Calculated properties

| crystal | symmetry | case | functional | result | expt. |
|---|---|---|---|---|---|
| Ta2Ir7B | #12 | - | GGA-PBE | net magnetic moment μ 0.0 μ_B/atom | - |
| CsCo2(PO4)2 | #23 | - | r²SCAN | mean atomic volume 20 A^3/atom | - |
| FeNbO4 (ferric niobate) | #12 | - | PBEsol+DMFT at 600 K | proportion of states on the magnetic ions at that gap's poorer edge 1 % | - |
| LaAcAg2Sb4 | #8 | - | r²SCAN+rVV10 | crystallographic density Dx 8.11 g/cm³; ΔE vs. competing phases 9 meV/atom; cohesive energy Ec 4.04 eV/atom; DOS(EF) 0.21 per eV per atom | - |
| NaTiF5 | P21/m | - | r²SCAN+rVV10 | theoretical direct band gap 4.85 eV | - |
| norbergite-type Fe3BO6 | - | - | r²SCAN+U | max. AM spin splitting 0.13 eV; average altermagnetic spin splitting 0.022 eV; altermagnetic (AM) stabilisation energy ΔE = min(E_non-AM) − min(EAM) 7.6 meV per magnetic atom | - |
| Rb2AgGaBr6 | #225 | - | HSEsol | mean atomic volume 30 A^3/atom | - |
| BaZr(AsO4)2 | #164 | - | r²SCAN | mean atomic volume 16 A^3/atom | - |
| Cs2AgCuO2 | Imm2 | - | r²SCAN | mean atomic volume 26 A^3/atom | - |
| Cs2TlCuF6 | #65 | - | r²SCAN+rVV10 | E_form -2.4 eV/atom | - |
| LaIrGa | Pnma | - | r²SCAN | net magnetic moment μ 0.0 μ_B/atom | - |
| EuSi(PO4)2 | #12 | - | HSE | maximum atomic magnetic moment μ_max 6.85 Bohr magnetons; magnetization 0.57 T; energy change from FM to the most stable non-FM ordering 0.0 meV per magnetic atom | - |
| CrB-type HfPt | - | - | GGA-PBE | E_form -1.1 eV/atom | formation enthalpy -1.171 eV/atom (experimental value quoted from Gachon et al.) |
| SrCu5Ge3 | #63 | - | r²SCAN | mean atomic volume 16 A^3/atom | - |
| LiMn2N3 | Cmc21 | - | r²SCAN | net magnetic moment μ 0.0 μ_B/atom | - |
| Cs2GeN2 | #12 | no spin | r²SCAN+rVV10 | mean atomic volume 23 A^3/atom | - |
| K3Cu3MnF12 | #15 | - | r²SCAN | crystallographic density Dx 3.80 g/cm³; ΔE vs. competing phases 20 meV/atom; cohesive energy Ec 3.95 eV/atom | - |
| CoMn2Fe3O8 | #166 | transition: Curie | r²SCAN fit to orders, Monte Carlo | Curie temperature from exchange parameters fitted to energies of magnetic configurations 687 K | - |
| IrTeI | #216 | - | r²SCAN+D4 | crystallographic density Dx 8.36 g/cm³ | - |
| AgOCN (silver(I) cyanate) | #11 | - | r²SCAN | mean atomic volume 15 A^3/atom | volume 14.89 Å³/atom (diffraction) |
| Gd2MgAu2 | P4/mbm | - | r²SCAN | incompressibility 77 GPa | - |
| Li3Mn2In3O8 | #115 | - | r²SCAN+U | theoretical energy band gap 0.8 eV | - |
| Hg6S3F2 | #42 | - | r²SCAN+D4 | mean atomic volume 23 A^3/atom | - |
| LuZn2GaO5 | #194 | - | r²SCAN | E_form -2.4 eV/atom | - |